First-principles data

Measurements on NiMn (P4/mmm) find a volume of 11.89 Å³/atom (diffraction). When NiMn [R-3m] is calculated with DFT-PBEsol (remark: doubtful), the V/N is 10.3 Å³/atom.

We ran DFT-PBE on YGaO3 [I4/mcm] (pressure: 9 GPa) and found that its V/N is 10.8 Å³/atom.

When PrAlSn [I41md] (-1.5% biaxial strain in the (001) plane) is calculated with SevenNet-0 (machine-learned potential), the V/N is 25.9 Å³/atom.

When CaCu2Si2 (I4/mmm) at ambient pressure is measured, the volume is 16.32 Å³/atom (diffraction). We ran DFT (LDA) on CaCu2Si2 [I4/mmm] (pressure: 6 GPa) and found that its V/N is 14.6 Å³/atom.

We ran SevenNet-0 (machine-learned potential) on LaY4P5 [R-3m] and found that its V/N is 23.8 Å³/atom.

When In3Ga2Al2As7 [R3m] ((0001) biaxial strain, ε = -1%) is calculated with DFT-PBEsol, the V/N is 24.7 Å³/atom.

We ran DFT-PBEsol on NaInH4 [R-3m] and found that its V/N is 11.2 Å³/atom.

As measured, TiO2 (P42/mnm) has a volume of 10.40 Å³/atom (diffraction). When rutile TiO2 [P42/mnm] is calculated with DFT-PBE, the V/N is 10.7 Å³/atom.

When Ta3Mo5 [Pmmm] ((010) biaxial strain, ε = +3%) is calculated with EAM (force field), the V/N is 16.9 Å³/atom.

Experiment gives unstrained ScAlO3 (Pnma) a volume of 9.30 Å³/atom (293 K, diffraction). When ScAlO3 [R3c] (ε_[0001] = -2.4%, uniaxial) is calculated with rigid-ion Morse (force field), the V/N is 9.9 Å³/atom.

When ordered Mg0.25Zn0.75O [Cc] is calculated with DFT (r2SCAN), the V/N is 11.9 Å³/atom.

When ZrPd3Si2Ge2 [Pm] is calculated with DFT-PBE, the V/N is 16.7 Å³/atom.

When CuPt-ordered GaP0.5As0.5 [R3m] ((0001) biaxial strain, ε = +0.75%) is calculated with GFN1-xTB (tight binding), the V/N is 23.4 Å³/atom.

As measured, unstrained FeF2 (P42/mnm) has a volume of 12.17 Å³/atom (diffraction). When rutile-type FeF2 ((001) biaxial strain, ε = +1%) is calculated with MACE-MPA-0 (machine-learned potential), the V/N is 13.1 Å³/atom.

When La2MnCoO6 [R-3] is calculated with PET-OMat-S (machine-learned potential), the V/N is 12.1 Å³/atom.

We ran DFT-PBE on InCu3O2 [P2] (ε_[100] = -1.2%, uniaxial) and found that its V/N is 16.2 Å³/atom.

Experimentally, unstrained K3ZnH5 (I4/mcm) has a volume of 17.83 Å³/atom (diffraction). When K3ZnH5 [I4/mcm] ((100) biaxial strain, ε = +0.75%) is calculated with PET-OMat-S (machine-learned potential), the V/N is 18.0 Å³/atom.

When LaCo2B [P6222] is calculated with DFT-PBE, the V/N is 14.2 Å³/atom.

When HfAl [P-6m2] (ε_[1-100] = -1%, uniaxial) is calculated with vdW-DF-cx, the V/N is 19.2 Å³/atom.

We ran TPSS on AlBN2 [R3m] ((0001) biaxial strain, ε = -2%) and found that its V/N is 8.0 Å³/atom.

When Nb6CN2 [P-3m1] ((0001) biaxial strain, ε = -3%) is calculated with MACE-MPA-0 (machine-learned potential), the V/N is 13.4 Å³/atom.

We ran DFT (LDA) on SrScGeH [P-6m2] and found that its V/N is 19.5 Å³/atom.

When ZrTiTa2Ir4Si4 [Pm] is calculated with DFT-PBE, the V/N is 15.2 Å³/atom.

When unstrained SiC (R3m) is measured, the volume is 10.33 Å³/atom (diffraction). We ran DFT-PBE on B1 SiC (ε_[111] = +1.2%, uniaxial) and found that its V/N is 8.4 Å³/atom.